First-principles data

full-Heusler Co2MnGa, (001) plane strained biaxially by +3.6%, remaining dimensions unchanged by PBEsol → mean density of states in a window of roughly ±0.2 eV centred on EF 0.706 states/eV per atom, average Fermi velocity 1.815 10⁵ m/s, electron spin polarization in an energy window around EF 53.08 %, maximum site-projected spin moment 2.768 μ_B, ΔE vs. the undeformed cell 37.85 meV/atom, mean biaxial stress (tension positive) 13.81 GPa; vs expt.: unstrained Co2MnGa (L21, Fm-3m): ordered moment 3 μB (for Mn)
Nb4SiC2P (space group P-6m2) by r2SCAN → formation energy from the elements -0.8 eV atom⁻¹
B2 NiTi, under 8 GPa pressure by HSE06 → mean atomic volume 13 Å3/atom; vs expt.: NiTi (P21/m) at ambient pressure: volume 13.69 Å³/atom (diffraction)
alpha-zinc pyrovanadate (space group C2/c), under 4.5 GPa pressure by vdW-DF-cx → mh* (harmonic average over directions) 2.342 m_e